First-principles data

trigonal ordered Cd$_{0.5}$Hg$_{0.5}$Te (space group P3m1) by PBE => volume per atom 36.6 Å³ per atom
MgGeN2 (space group R-3m) by PBEsol (remark: without LO-TO splitting) => maximum zone-center phonon frequency (no LO-TO splitting) 670 cm⁻¹
Heusler HfCu2Al (space group Fm-3m) by TPSS => density of states within about 0.2 eV of the Fermi energy 0.298 states/eV per atom, Fermi velocity averaged over the Fermi surface 7.687 10⁵ m/s
tetragonal Zr$_2$Ni (space group I4/mcm), -1.2% axial strain in the [100] direction by PBEsol => total EPC strength λ 0.670, electronic mean free path at room temperature 2.274 nm
orthorhombic SrLaBi (space group Imm2) by vdW-DF => density of states within about 0.4 eV of the Fermi energy 1.095 states/eV per atom
tetragonal TaIr$_2$Al (space group P4/mmm) by r²SCAN => room-temperature resistivity 8.5 μΩ cm
tetragonal LaRu$_2$Si$_2$ (space group I4/mmm) by PBEsol => unit cell dimension a 4.197 Å, length of lattice vector c 9.856 Å, theoretical density 7.598 g/cm^3, mean NN distance 2.545 Å [observed: a = 4.22, c = 9.951 Å (diffraction)]
Ti$_2$CAl MAX phase by PBE (remark: doubtful: it includes the strain energy of another functional's geometry) => ΔH$_f$ -0.75 eV per atom
c-BP, +1% axial strain in the [111] direction by LDA => volume per atom 11.4 Å³ per atom [observed: unstrained BP (F-43m): volume = 11.68 Å³/atom (diffraction)]
antifluorite Li$_2$S, at 5 GPa by PBE => volume per atom 14.0 Å³ per atom [observed: Li2S (Fm-3m) at ambient pressure: volume = 15.62 Å³/atom (diffraction)]
CaMg2C3N6 (space group C2/m) by PBEsol => average distance d$_{avg}$ from Ca to the 6 nearest atoms 2.411 Å, average distance d$_{avg}$ from Mg to the 6 nearest atoms 2.212 Å
bcc K by PBE+D4 => volume per atom 70.7 Å³ per atom [observed: volume = 71.77 Å³/atom (66 K, diffraction)]